First-principles data

HfZrCl8 (P2) / MACE-MPA-0+D3(BJ) (machine-learned potential) / shear modulus (Hill average) 7.37 GPa / Young's modulus (Hill average) 18.71 GPa
hexagonal GdCu5 / GGA-PBE / density of states at the Fermi level 0.624 states/eV per atom / spin polarisation near the Fermi level 8.50 %
TiMo3S4Se4 (Pmm2), +1% biaxial strain in the (010) plane / r2SCAN meta-GGA (remark: doubtful: the average over energy may be far from the value at the Fermi level itself, and can even change the other way) / density of states within about 0.4 eV of the Fermi level 0.289 states/eV per atom
Pd2Ni2GeSi (P-6m2) / r2SCAN meta-GGA / density of states within about 0.2 eV of the Fermi level 0.545 states/eV per atom
Cd1 Hg2 Te3 (Imm2), +2.4% (001) biaxial strain / DFT-LDA / volume 34.2 Å³ per atom
Bi1 In5 Sb4 (R3m), lattice fixed to that of Ga5Sb4Bi / PBE0 / calculated smallest direct gap 1.186 eV
In3As2Sb (P3m1) / HSE06 hybrid DFT / calculated band gap 0.00 eV
sodium hexafluorogallate (Fm-3m) / GGA-PBEsol / volume 13.3 Å³ per atom
Cl1 F1 H1 K1 (Ima2) / GGA-PBEsol / mean electron mass 0.48 electron masses
NaLaZr2O6 (Amm2) / GGA-PBEsol / density 5.261 g/cm³ / mean distance to the nearest neighbour 2.126 Å / lattice constant a 8.283 Å / lattice constant b 5.752 Å / lattice constant c 5.834 Å / mean distance from the Zr site to its 6 nearest neighbours 2.074 Å
Ga2Se3 (P6122) / GGA-PBEsol / calculated smallest direct gap 1.093 eV [lab value: Ga2Se3 (α, sphalerite, F-43m): smallest direct gap = 2.1 eV]
paraguanajuatite (dibismuth triselenide), -1% (0001) biaxial strain / PBE+D3(BJ) / volume 27.9 Å³ per atom [lab value: unstrained Bi2Se3 (R-3m): volume = 28.38 Å³/atom (diffraction)]